DFT results

According to PW91, CrO2 (chromium oxide) (space group Pbcn) (remark: doubtful: it includes the strain energy of another functional's geometry) has a formation energy of -1.98 eV atom⁻¹. As measured, CrO2 (P42/mnm) has a formation enthalpy of -599 kJ/mol (298 K, thermochemical tables).
According to DFT (PBE), intermetallic Ni3Cu4 (space group C2/m) has a largest on-site spin moment of 0.175 μB.
According to LDA (VWN), TiSSe (space group R3m) (remark: doubtful) has a mean density of states in a window of roughly ±0.2 eV centred on EF of 0.363 states/eV per atom.
According to DFT (PBEsol), ordered Mn3In0.5Ga0.5N (space group P4/mmm) ((001) plane strained biaxially by -3%) has a unit-cell parameter a of 3.658 Å, a cell parameter along the c axis of 7.811 Å, a calculated density of 8.612 g/cm^3, a mean nearest-neighbour distance of 2.007 Å, a d_min(Mn–first shell) of 1.834 Å and a distance from manganese to the furthest atom in its first coordination sphere of 1.971 Å.